{"compound": "β-Zr2N2S", "system": "uniaxial [1-100] strain of +1.5%", "method": "DFT-r2SCAN", "harmonic average of the effective mass of holes over crystal directions [m_e]": 0.485, "ΔE vs. the undeformed cell [meV/atom]": 1.928, "uniaxial stress (tension positive) [GPa]": 2.835}
{"compound": "MnFeCo2", "space_group": "P2/m", "system": "-1.2% biaxial strain in the (010) plane", "method": "MEAM (force field)", "ΔE vs. the undeformed cell [meV/atom]": 3.546, "mean in-plane normal stress in the tension-positive convention [GPa]": -4.260}
{"compound": "fluorite-type ZrH2", "method": "DFT-PBE", "remark": "doubtful: the cell is unstable against strain in DFT", "c11 [GPa]": 90.13, "c12 [GPa]": 157.9, "c44 [GPa]": -32.34}
{"compound": "YGa3Al2N6", "space_group": "P3m1", "method": "DFT-r2SCAN", "atomic volume [A^3/atom]": 12}
{"compound": "TaSbO5", "space_group": "I4mm", "method": "DFT-PBE", "remark": "without LO-TO splitting", "highest optical phonon frequency at Γ [cm^-1]": 944}
{"compound": "Cd2HgTe3", "space_group": "I-4m2", "system": "-2.4% biaxial (001) strain at constant perpendicular cell length", "method": "PET-OMAD-S (machine-learned potential)", "wavenumber of the lowest-lying optical phonon at the Brillouin zone centre (negative if imaginary) [cm^-1]": 14.02}
{"compound": "Li2Cd2NAs", "space_group": "R3m", "system": "at 15 GPa", "method": "DFT-PBEsol", "density of states N(E) averaged over approximately EF ± 0.2 eV [states/eV per atom]": 0.084}
{"compound": "InGaP2", "space_group": "P3m1", "method": "GW (G0W0 from PBE)", "theoretical Eg [eV]": 1.1, "experimental value": "Ga0.5In0.5P (alloy, F-43m): band gap 1.9 eV (298 K, direct, random alloy (disordered Ga/In))"}
{"compound": "Ca2SSe", "space_group": "P-6m2", "method": "DFT (LDA)", "atomic volume [A^3/atom]": 28}
{"compound": "double perovskite ScPb2SbO6", "method": "r2SCAN+rVV10", "remark": "doubtful: it includes the strain energy of another functional's geometry", "formation energy from the elements [eV atom⁻¹]": -2.2}
{"compound": "LiCoCrF6", "space_group": "P-31c", "method": "DFT-r2SCAN", "magnetic moment per atom [μB per atom]": 0.3}
{"compound": "Cd2NF", "space_group": "R-3m", "system": "uniaxial [0001] strain of +0.5%", "method": "RPBE", "density of states N(E) averaged over approximately EF ± 0.2 eV [states/eV per atom]": 0.128, "ΔE vs. the undeformed cell [meV/atom]": 0.065, "uniaxial stress (tension positive) [GPa]": 0.363}
{"compound": "NbMo5", "space_group": "Cmmm", "method": "RPBE", "theoretical Eg [eV]": 0.0}
{"compound": "Ge3Sn", "space_group": "P-4m2", "method": "GFN1-xTB (tight binding)", "atomic volume [A^3/atom]": 26}
{"compound": "GaAlO3", "space_group": "P21", "system": "uniaxial [100] strain of +0.75%", "method": "HSE06@PBE", "theoretical smallest direct gap [eV]": 5.150, "experimental value": "GaAlO3 (alloy, R-3c): band gap 6.45 eV (film, XPS energy-loss onset)"}
{"compound": "V2AlC MAX phase", "space_group": "P63/mmc", "method": "DFT-r2SCAN", "atomic volume [A^3/atom]": 12}
{"compound": "Pb2TiTaO6", "space_group": "P4/mmm", "method": "DFT-PBE", "atomic volume [A^3/atom]": 13}
{"compound": "CoNiGeSi", "space_group": "Pmn21", "system": "-1.2% biaxial strain in the (001) plane", "method": "DFT-PBE", "remark": "doubtful", "shortest center-to-vertex distance in the Co coordination polyhedron [Å]": 2.338, "maximum first-shell bond length around cobalt [Å]": 2.813}
{"compound": "Fe6CoPd", "space_group": "Amm2", "system": "applied [100]–[010] shear of +1.5%", "method": "DFT-PBEsol", "theoretical Eg [eV]": 0.0}
{"compound": "InGa7P5As3", "space_group": "Cm", "method": "MACE-MPA-0 (machine-learned potential)", "Hill shear modulus [GPa]": 39.51, "aggregate Young's modulus Y (VRH) [GPa]": 100.8, "polycrystalline Poisson's ratio ν (Hill average)": 0.276, "Vickers hardness HV from an empirical formula [GPa]": 5.966, "polycrystalline longitudinal elastic wave velocity vl [km/s]": 5.317, "transverse wave speed cT in a polycrystalline solid [km/s]": 2.957}
{"compound": "SbGaNAs", "space_group": "Pm", "method": "DFT-PBE", "crystallographic density Dx [g/cm³]": 5.764, "nearest-neighbor distance averaged over all atoms [Å]": 2.188, "cell parameter a [Å]": 6.782, "lattice parameter b [Å]": 3.350, "cell length c [Å]": 14.34, "β (conventional cell) [degrees]": 97.41}
{"compound": "RuSi2", "space_group": "Fm-3m", "method": "PET-OMat-S (machine-learned potential)", "formation energy from the elements [eV atom⁻¹]": -0.3, "experimental value": "RuSi2 (phase not stated): formation enthalpy -0.231 eV/atom (298 K)"}
{"compound": "InAl2AsBi2", "space_group": "Cm", "method": "SCAN", "remark": "doubtful: it includes the strain energy of another functional's geometry", "formation energy from the elements [eV atom⁻¹]": -0.1}
{"compound": "La2CH2", "space_group": "I-4m2", "method": "DFT-PBEsol", "atomic volume [A^3/atom]": 25}
{"compound": "calcite-type GaBO3", "method": "MACE-MPA-0 (machine-learned potential)", "atomic volume [A^3/atom]": 9, "experimental value": "volume 8.53 Å³/atom (100 K, diffraction)"}
{"compound": "In4P2AsSb", "space_group": "R3m", "method": "DFT-PBE", "remark": "without LO-TO splitting", "highest optical phonon frequency at Γ [cm^-1]": 298}
{"compound": "HfZrTaN3", "space_group": "P3m1", "method": "DFT-PBEsol", "crystallographic density Dx [g/cm³]": 12.21, "nearest-neighbor distance averaged over all atoms [Å]": 2.217, "cell parameter a [Å]": 3.165, "cell length c [Å]": 7.724, "average distance from the Ta site to its 6 nearest neighbors [Å]": 2.201}
{"compound": "NbSSe", "system": "2D form, biaxial in-plane strain ε = +1%", "method": "DFT-r2SCAN", "wavenumber of the lowest-lying optical phonon at the Brillouin zone centre (negative if imaginary) [cm^-1]": 154.7}
{"compound": "Hf3NbO8", "space_group": "P4/mmm", "method": "DFT-PBE", "remark": "without LO-TO splitting", "highest optical phonon frequency at Γ [cm^-1]": 664}
{"compound": "CsInS2", "space_group": "I4/mcm", "method": "MACE-MPA-0 (machine-learned potential)", "remark": "without LO-TO splitting", "highest optical phonon frequency at Γ [cm^-1]": 308}
{"compound": "YInTe2Cl2", "system": "2D form, biaxial in-plane strain ε = +2.4%", "method": "revPBE", "harmonic average of the effective mass of holes over crystal directions [m_e]": 0.793}
{"compound": "LiCu3", "space_group": "I4/mmm", "system": "biaxially strained by -1.5% in the (110) plane", "method": "DFT-PBE", "cell parameter a [Å]": 3.647, "cell length c [Å]": 7.236, "crystallographic density Dx [g/cm³]": 6.823, "nearest-neighbor distance averaged over all atoms [Å]": 2.542, "shortest center-to-vertex distance in the Cu coordination polyhedron [Å]": 2.542, "maximum first-shell bond length around copper [Å]": 2.615}